TaCu3SeS3 (space group R3m) by DFT-LDA (remark: doubtful: it includes the strain energy of another functional's geometry) => formation enthalpy -0.6 eV per atom
MgZrSb2 (space group R-3m), (11-20) surface, 4.0 Å film by GGA-PBEsol => CBM depth below vacuum 4.2 eV
Co-Pd compound Co6Pd (space group C2/m) by PET-OMat-S (machine-learned potential) => formation enthalpy 0.0 eV per atom
rock-salt ScN (space group Fm-3m), neutral N vacancy, 32-atom cell, Sc-rich by GGA-PBEsol => E_form -0.6 eV
ordered NbS1.5Se0.5 (space group P3m1), neutral antisite S on the Se sublattice (site 1 of 2), 36-atom cell by GGA-PBE (remark: doubtful) => average DOS within approximately ±0.4 eV of the Fermi level 0.679 states/eV per atom
rutile-type MoO2 by GGA-PBEsol => average volume per atom 11 A^3/atom [experiment: volume 11.02 Å³/atom (diffraction)]
β-Sn3N4(0001) surface, 3.5 Å film by PBEsol+D3 => calculated direct band gap 1.332 eV [experiment: bulk Sn3N4 (γ, spinel, Fd-3m): band gap 1.55 eV]
SnSiGe2 (space group I-42d), (110) surface, 10.3 Å film, hydrogen-capped by HSE06@PBE => calculated energy gap 1.5 eV
TiGe3O8 (space group Immm) by SevenNet-0 (machine-learned potential) => average volume per atom 10 A^3/atom
ZnCl2 (space group R-3m), sheet, 1 layer by HSE06@PBE => calculated energy gap 6.1 eV
titanium molybdenum telluride (TiMo3Te8) (space group Pm), 2D form, 1 layer by PBE+D3(BJ) (remark: doubtful) => vacuum work function 4.8 eV
TaNbN2 (space group P-6m2), (11-20) surface, 8.8 Å film by DFT-LDA => average DOS within approximately ±0.2 eV of the Fermi level 0.485 states/eV per atom